Calculated properties

cubic Si<sub>5</sub>C<sub>3</sub> in P-43m, no. 215 / revPBE / volume: 12.8 A^3/atom
monoclinic AlGa<sub>4</sub>Sb<sub>2</sub>As<sub>3</sub> in Cm, no. 8 / MACE-MPA-0 (machine-learned potential) / volume: 25.9 A^3/atom
monoclinic AgNa<sub>2</sub>LiO<sub>2</sub> in C2/c, no. 15 / MACE-MPA-0 (machine-learned potential) / volume: 15.4 A^3/atom
cubic GaV<sub>4</sub>S<sub>8</sub> / CHGNet 0.3.0 (machine-learned potential) / volume: 17.6 A^3/atom [lab value: volume 17.34 Å³/atom (diffraction)]